Calculated properties

MgGeZn2O4 (I-42m, no. 121); TM; theoretical smallest direct gap: 1.395 eV
HfOI2 (R3m, no. 160), P = 1 GPa; r2SCAN+D3(BJ); theoretical smallest direct gap: 1.373 eV
V2Mn3CoPb2 (R3m, no. 160); HSE06 (remark: doubtful); theoretical smallest direct gap: 1.097 eV
Sr2CaGa2As4 (C2/m, no. 12); r2SCAN (remark: doubtful: the gap is so narrow that the bands may be crossed or inverted); theoretical smallest direct gap: 0.112 eV
Lu2O3 (Cmcm); HSE06; theoretical smallest direct gap: 4.386 eV [experimental value: Lu2O3 (Ia-3): band gap 5.5 eV (optical edge)]
KLaSe2 (R-3m, no. 166); r2SCAN; theoretical smallest direct gap: 3.006 eV
C14H8Hg2I4S6 (P-1), +1.5% biaxial strain in the (001) plane; PBEsol+D3(BJ); theoretical smallest direct gap: 1.962 eV
F (R-3m, no. 166), P = 8 GPa; DD-RSH-CAM; theoretical smallest direct gap: 11.60 eV
SrCaLa2Ag2Te6 (Pm); HSE06; theoretical smallest direct gap: 1.535 eV
C4O2Se4 (P21/c), on the lattice of C4O2S4; B3LYP; theoretical smallest direct gap: 3.834 eV
Li8ZrSnO8 (Amm2); HSE06; theoretical smallest direct gap: 5.085 eV
GeCl3 (R-3, no. 148), P = 4 GPa; GW (G0W0 from HSE06); theoretical smallest direct gap: 6.879 eV; median energy of the optical transitions: 12.20 eV
Sr5CaO6 (C2/m, no. 12); HSE06; theoretical smallest direct gap: 4.946 eV
SnHgZn2S4 (I-42m, no. 121), under biaxial strain of -3% in the (001) plane, other dimensions fixed; TASK; theoretical smallest direct gap: 2.099 eV
CsHgCoH6 (P312), at 3 GPa; optB86b-vdW; theoretical smallest direct gap: 1.570 eV
C6H6I2N2O (P-1, no. 2); HSE06+D3; theoretical smallest direct gap: 3.189 eV
Na2Ta2Se3S (P3m1, no. 156), -2% biaxial strain parallel to (0001); HSE06; theoretical smallest direct gap: 1.787 eV; hole mass (harmonic mean over directions): 0.449 m_e; energy relative to the unstrained cell: 9.735 meV/atom; mean in-plane stress, positive in tension: -3.999 GPa
InSeO3F (P-1, no. 2); r2SCAN; theoretical smallest direct gap: 3.837 eV
C9H5N (P-1, no. 2); B3LYP; theoretical smallest direct gap: 4.329 eV
HfTiSi4C6 (Cm); LDA; theoretical smallest direct gap: 0.667 eV
Mg4CdHgTe6 (P1, no. 1); GW (G0W0 from r2SCAN); theoretical smallest direct gap: 2.698 eV
SrGeF (R-3m); DSH; theoretical smallest direct gap: 1.211 eV
RbPbBi (P63mc), on the lattice of RbSnBi; HSE06; theoretical smallest direct gap: 0.447 eV
Ge2Bi2S5 (P-3m1, no. 164), -1.2% biaxial strain parallel to (0001); HSE06; theoretical smallest direct gap: 1.052 eV; median energy of the optical transitions: 3.176 eV
LiSc2BiO6 (R3), -2.25% biaxial strain in the (0001) plane; HSE06; theoretical smallest direct gap: 4.147 eV; hole mass (harmonic mean over directions): 1.980 m_e; energy relative to the unstrained cell: 11.19 meV/atom; mean in-plane stress, positive in tension: -6.842 GPa
wurtz-stannite AgCd2GaS4; PBEsol+D3(BJ); theoretical smallest direct gap: 1.141 eV [experimental value: band gap 2.28 eV (single crystal, 297 K, optical absorption edge)]
CrF6 (R-3, no. 148), P = 6 GPa; HSE06; theoretical smallest direct gap: 3.020 eV
CsRbI2O6 (Pm, no. 6); HSE06; theoretical smallest direct gap: 4.330 eV; median energy of the optical transitions: 10.38 eV
C4H6O2Se2 (P-1, no. 2), using the C4H6O2S2 cell parameters; r2SCAN+D3(BJ); theoretical smallest direct gap: 1.958 eV
BaCaPb (P4/nmm, no. 129); GW (G0W0 from r2SCAN); theoretical smallest direct gap: 0.915 eV
InGa3Al3As7 (R3m, no. 160); TM; theoretical smallest direct gap: 0.678 eV
C23H25NO4 (P-1, no. 2), P = 1 GPa; HISS; theoretical smallest direct gap: 2.840 eV